Simulation summary

cubic CaMg (#221)
functional: PBEsol
volume per atom: 30.2 Å³ per atom

orthorhombic Sc7Ni2Te2 (#44), -3% uniaxial strain along [100]
functional: PBEsol
volume per atom: 20.5 Å³ per atom

cubic Ni2GeS4 (#227), +3% biaxial strain in the (001) plane
functional: r2SCAN
volume per atom: 16.9 Å³ per atom

ZrRh (Cmmm)
functional: SOGGA
volume per atom: 17.1 Å³ per atom
expt.: ZrRh (Pm-3m): volume 17.24 Å³/atom (diffraction)

orthorhombic Zr2TiCo3Cu6 (#65)
functional: r2SCAN
volume per atom: 12.9 Å³ per atom

NbCu6Al5 (Cmmm)
functional: r2SCAN
volume per atom: 13.4 Å³ per atom

cubic perovskite rubidium calcium hydride, +0.8% biaxial strain in the (001) plane
functional: HSE06
volume per atom: 18.8 Å³ per atom
expt.: unstrained RbCaH3 (Pm-3m): volume 18.80 Å³/atom (diffraction)

polydymite (trinickel tetrasulfide)
functional: MACE-MPA-0 (machine-learned potential)
volume per atom: 15.2 Å³ per atom
expt.: volume 15.10 Å³/atom (diffraction)

trigonal In3Ag2Co2Sb3 (#156)
functional: optPBE-vdW
volume per atom: 22.4 Å³ per atom

Ga5Al3P8 (Amm2), -1% uniaxial strain along [001]
functional: SOGGA
volume per atom: 20.0 Å³ per atom

tetragonal NaAlSiSe4 (#82)
functional: SevenNet-0 (machine-learned potential)
volume per atom: 27.0 Å³ per atom

tetragonal La12AlSn3 (#123)
functional: PBEsol
volume per atom: 30.0 Å³ per atom

monoclinic PbH4 (#15), at 1 GPa
functional: r2SCAN+rVV10
volume per atom: 13.2 Å³ per atom

MoPt4 (R-3m)
functional: r2SCAN
volume per atom: 15.3 Å³ per atom

monoclinic MnS6F2 (#12), -3.6% biaxial strain in the (010) plane
functional: r2SCAN+rVV10
volume per atom: 17.7 Å³ per atom

trigonal In3GaPAs3 (#156), -1.5% biaxial strain in the (0001) plane
functional: rMS-RPBEl
volume per atom: 26.4 Å³ per atom

trigonal AgLi2IrH6 (#164), +0.5% biaxial strain in the (0001) plane
functional: AM05
volume per atom: 10.6 Å³ per atom

trigonal InScPt2Ga2 (#164), at 5 GPa
functional: MACE-MPA-0 (machine-learned potential)
volume per atom: 16.9 Å³ per atom

Ruddlesden-Popper strontium orthotitanate
functional: SevenNet-0 (machine-learned potential)
volume per atom: 14.0 Å³ per atom
expt.: volume 13.58 Å³/atom (diffraction)

Lu3CuO6 (P-1), -3% uniaxial strain along [010]
functional: PBEsol
volume per atom: 12.0 Å³ per atom

orthorhombic Mn3NiAl4 (#47)
functional: PET-OMat-S (machine-learned potential)
volume per atom: 12.5 Å³ per atom

tetragonal CrCo4Ga3 (#123), at 16 GPa
functional: PBEsol
volume per atom: 10.7 Å³ per atom

B1 thallium chloride
functional: GAM
volume per atom: 36.1 Å³ per atom
expt.: TlCl (Pm-3m): volume 29.68 Å³/atom (diffraction)

monoclinic GaAl7P2As6 (#6), -2% biaxial strain in the (100) plane
functional: r2SCAN
volume per atom: 21.7 Å³ per atom

AuAgF6 (P3)
functional: r2SCAN
volume per atom: 16.7 Å³ per atom

orthorhombic carbon diselenide (#62)
functional: r2SCAN+rVV10
volume per atom: 28.6 Å³ per atom

Cd4Be3S6Se (R3m)
functional: PBEsol
volume per atom: 20.4 Å³ per atom

monoclinic KSbI4 (#12)
functional: PBEsol+D3
volume per atom: 38.8 Å³ per atom

Hf3In2 (R-3m)
functional: SevenNet-0 (machine-learned potential)
volume per atom: 22.0 Å³ per atom

trigonal Ge2Ga2S5 (#164)
functional: rev-vdW-DF2
volume per atom: 19.3 Å³ per atom

Ni3AuSn2Sb (Cm)
functional: MACE-MPA-0 (machine-learned potential)
volume per atom: 17.8 Å³ per atom

TaMoRh8 (Cmmm)
functional: PBEsol
volume per atom: 14.0 Å³ per atom